Measurements on LaO3Sc (Pnma) find a volume of 13.31 Å³/atom (diffraction). When LaO3Sc in P3m1 is calculated with SevenNet-0 (machine-learned potential), the V/N is 14.3 A^3/atom.
When ordered Na0.5Li0.5Se0.25S0.75 in P3m1 is calculated with revPBE, the V/N is 21.8 A^3/atom.
We ran PBEsol on ordered Hf1.5Ti1.5MoN2 in C2 and found that its V/N is 13.4 A^3/atom.
When SnF4 (I4/mmm) is measured, the volume is 13.01 Å³/atom (diffraction). We ran MACE-MPA-0+D3(BJ) (machine-learned potential) on SnF4 in I4/mmm and found that its V/N is 14.0 A^3/atom.
We ran PET-OMAD-S (machine-learned potential) on Sn2SiGe3 in P3m1 and found that its V/N is 26.0 A^3/atom.
When BrIn2P in Pmn2_1 is calculated with PET-OMAD-S (machine-learned potential), the V/N is 26.4 A^3/atom.
When GaAlSb2 in Pmc21 is calculated with PBEsol, the V/N is 28.9 A^3/atom.
We ran SevenNet-0 (machine-learned potential) on ilmenite-type ZnGeO3 in R-3 and found that its V/N is 10.4 A^3/atom.
When Hf2CuAl3 in Cm is calculated with PBEsol, the V/N is 16.6 A^3/atom.
When CrRu2Zr in P4/mmm is calculated with PBE, the V/N is 15.6 A^3/atom.
When Hf2O9Sr3Zr in Cmmm is calculated with r2SCAN, the V/N is 14.0 A^3/atom.
When ordered Ba0.5Sr0.5ZrO3 in R3m is calculated with r2SCAN, the V/N is 14.6 A^3/atom.
When Mg3STe2 in C2/m is calculated with PET-OMat-S (machine-learned potential), the V/N is 23.7 A^3/atom.
We ran r2SCAN+D3(BJ) on In2SeS in P63mc and found that its V/N is 28.1 A^3/atom.
We ran PET-OMat-S (machine-learned potential) on HfNbCN in P4/mmm and found that its V/N is 11.7 A^3/atom.
We ran GFN1-xTB (tight binding) on CuPt-ordered GaP0.5As0.5 in R3m and found that its V/N is 23.2 A^3/atom.
When PdPtZn2 in Pmmm is calculated with PET-MAD-S 1.6 (machine-learned potential), the V/N is 14.0 A^3/atom.
When MoSiO4 in Cmmm is calculated with PBEsol, the V/N is 9.3 A^3/atom.
When Na2TaNbO6 in Fm-3m is calculated with revTPSS, the V/N is 12.5 A^3/atom.
We ran PET-OMat-S (machine-learned potential) on BNa3Se3 in C2/c and found that its V/N is 24.4 A^3/atom.
When TaVW2O11 in R3m is calculated with PET-MAD-S 1.6+D3(BJ) (machine-learned potential), the V/N is 14.5 A^3/atom.
We ran r2SCAN on ordered Mg0.5Cd0.5O in P4/mmm and found that its V/N is 11.6 A^3/atom.
As measured, Na (Im-3m) has a volume of 37.71 Å³/atom (5 K, diffraction). When bcc Na is calculated with SCAN, the V/N is 37.5 A^3/atom.
When MoSe3Te3W2 in Cm is calculated with PBE+D3(BJ), the V/N is 21.9 A^3/atom.